HSE06 hybrid DFT run on InGa4N5 (Imm2), neutral N vacancy (next to 2 Ga and 2 In), 30-atom cell finished: theoretical largest Eg near the Fermi energy = 2.231 eV, theoretical HOMO-LUMO energy gap ΔEHL = 0.000 eV [observed: InGa4N5 (alloy, P63mc): band gap = 2.66 eV (film, 45 nm, band-edge photoluminescence peak)]
r2SCAN meta-GGA run on Ga4AlN5 (Imm2), B substituting for Ga (site 2 of 2), 5% B (remark: doubtful: the cell isn't fully relaxed) finished: theoretical largest Eg near the Fermi energy = 2.713 eV, theoretical HOMO-LUMO energy gap ΔEHL = 2.713 eV [observed: Al0.2Ga0.8N (alloy, P63mc): band gap = 3.81 eV (film, photoluminescence peak)]
HSE06 hybrid DFT run on tetragonal BeCd₄S₅ (I-4, No. 82), Te_S (next to 4 Cd), 1 in 15 finished: theoretical largest Eg near the Fermi energy = 2.432 eV, theoretical HOMO-LUMO energy gap ΔEHL = 2.432 eV
PBEsol0 run on monoclinic molybdenum(V) fluoride (C2/c, No. 15), neutral Arᵢ, 36-atom cell finished: theoretical largest Eg near the Fermi energy = 1.585 eV, theoretical HOMO-LUMO energy gap ΔEHL = 0.712 eV, total spin magnetic moment of the cell = 6 Bohr magnetons, largest on-site spin moment = 1.130 Bohr magnetons
DFT (PBEsol) run on monoclinic GaAlBAs₃ (Pm, No. 6), Si_Ga (site 1 of 2), 1 in 4 finished: theoretical largest Eg near the Fermi energy = 0.560 eV, theoretical HOMO-LUMO energy gap ΔEHL = 0.000 eV
DD-RSH-CAM run on alpha-UH₂O₄, Pu_U, 1 in 8 (remark: doubtful) finished: theoretical largest Eg near the Fermi energy = 5.189 eV
HSE12s run on monoclinic sodium ferrite (Pc, No. 7), F_O (site 2 of 2), 1 in 16 finished: theoretical largest Eg near the Fermi energy = 3.233 eV, theoretical HOMO-LUMO energy gap ΔEHL = 3.233 eV, total spin magnetic moment of the cell = 1 Bohr magnetons, largest on-site spin moment = 4.042 Bohr magnetons
r2SCAN meta-GGA run on tetragonal InAlPAs (P-4m2, No. 115), C_P, 1 in 8 finished: theoretical largest Eg near the Fermi energy = 1.480 eV, theoretical HOMO-LUMO energy gap ΔEHL = 0.000 eV